Simulation summary

With hybrid DFT (HSE06), we obtain for a 2D slab of WMoS4 a conduction band minimum below the vacuum level of 4.0 eV.
Calculations on the point defect F_O in La2O3 (P6/mmm, no. 191) (sublattice concentration 1/18) with SevenNet-l3i5 (machine-learned potential) yield a substitution energy of -1.1 eV.
With DFT-LDA, we obtain for the hcp Co(0001) surface (11.9 Å slab) an electron work function of 4.3 eV. When the (0001) surface of Co (P63/mmc) is measured, the work function is 5.1 eV (hcp, (0001) face, 300 K, photoemission).
Calculations on the HfTiGeSi3(100) surface (C2, no. 5) (4.3 Å slab) with DFT (PBE) (remark: doubtful) yield an average DOS within approximately ±0.2 eV of the Fermi level of 0.615 states/eV per atom.
Calculations on the (11-20) surface of LaI (P63/mmc) (4.0 Å film) with DFT (PBE) (remark: doubtful: the cell's symmetry or starting geometry may have kept it from a lower structure) yield an average nearest-neighbor distance ⟨d_NN⟩ of 3.371 Å, a film thickness (nucleus to nucleus) of 3.171 Å and a shortest interatomic contact of 3.371 Å.
Calculations on diopside (CaMgSi2O6) (C2/c) with DFT-LDA yield a length of lattice vector a of 9.656 Å, a b lattice parameter of 8.760 Å, a c-axis length of 5.203 Å, a D_calc of 3.395 g/cm3, an average nearest-neighbor distance ⟨d_NN⟩ of 1.720 Å and a β (conventional cell) of 105.7 °. Experiment gives it a = 9.747, b = 8.932, c = 5.249 Å (powder XRD, on the paper's own axes) and a density of 3.3 g/cm³ (diopside, monoclinic).
With DFT (PBE), we obtain for the point defect V_Zr (q = 0) (next to 5 S and 1 Se) in Zr2Sn2S7Se (Cm, no. 8) (vs. pure elements, 24 atoms/cell) a ΔE_f of 5.5 eV.
With r2SCAN+rVV10, we obtain for the point defect Hg_Ga in a sheet of GaAlO3 (sublattice concentration 1/7) (remark: doubtful) a conduction band minimum below the vacuum level of 8.6 eV.
With DFT (PBE), we obtain for the point defect C_N (site 4 of 8) in GeHf5N8 (Pm, no. 6) (12.5% C doping) a net spin magnetic moment per cell of 1 μB and a largest atomic spin magnetic moment of 0.452 μB.
With DFT (PBE), we obtain for MoGeSi (I4mm) a length of lattice vector a of 3.278 Å and a c-axis length of 8.088 Å.
Calculations on Ge5SiN8 (I-4, no. 82) with revPBE+D3(BJ) yield a second-order elastic constant C13 of 147.8 GPa, a second-order elastic constant C33 of 271.8 GPa, a second-order elastic constant C44 of 162.1 GPa, a ν_H of 0.259 and a H_V (empirical estimate) of 16.20 GPa.
With PBE+D3(BJ), we obtain for Hf2ZrTaSe8 (C2/m) an average DOS within approximately ±0.4 eV of the Fermi level of 0.278 states/eV per atom.
With HSE06@PBE, we obtain for a sheet of beta-GaSe (P63/mmc) (4 layers) a conduction band minimum below the vacuum level of 3.8 eV. In the lab, GaSe (phase not stated) shows an electron affinity of 3.35 eV.
With DFT (r2SCAN), we obtain for B20 NiSi a V/N of 11 Å³ per atom. In experiments on NiSi (Pnma), the volume is 12.09 Å³/atom (diffraction).
Calculations on the (0001) surface of VAlBi (P3112) (4.8 Å film) with DFT (PBE) yield a calculated energy band gap of 0.0 eV.
Calculations on the fluorite-type CoSi2(110) surface (5.6 Å slab) with PW91 yield an average DOS within approximately ±0.2 eV of the Fermi level of 0.477 states/eV per atom.
Calculations on the SiGeO4(100) surface (Cmmm, no. 65) (6.1 Å slab) with DFT (PBE) yield an average nearest-neighbor distance ⟨d_NN⟩ of 1.756 Å, a film thickness (nucleus to nucleus) of 5.853 Å and a shortest interatomic contact of 1.673 Å.
Calculations on the CsRbSe(100) surface (P4/nmm, no. 129) (8.6 Å slab) with DFT (PBEsol) yield an E_surf of 0.2 J/m².
With DFT (PBE), we obtain for the point defect Bi_Te in WMoS2Te2 (P-6m2, no. 187) (sublattice concentration 1/8) (remark: doubtful: it includes the strain energy of another functional's geometry) a substitution energy of 1.1 eV.
With DFT (PBEsol), we obtain for InAlGaN3 (Cc) an average bond length from Al to its 4 closest atoms of 1.895 Å and an average bond length from Ga to its 4 closest atoms of 1.953 Å.
Calculations on NaLaNi2O4 (Amm2, no. 38) with DFT (PBE) yield a V/N of 13 Å³ per atom.
With PBE+D4, we obtain for the BiSb3SeTe5(010) surface (Cm, no. 8) (8.5 Å slab) a conduction band minimum below the vacuum level of 4.0 eV.
Calculations on the (010) surface of CoPtSi2 (Pmc21) (11.8 Å film) with DFT (PBE) (remark: doubtful: it includes the strain energy of another functional's geometry) yield an E_surf of 2.1 J/m².
With DFT (r2SCAN), we obtain for the point defect Co_Ag in RbAgO (I4/mmm, no. 139) (sublattice concentration 1/12) a calculated maximum gap around the Fermi energy of 0.889 eV and a calculated HOMO-LUMO energy gap ΔE_HL of 0.647 eV.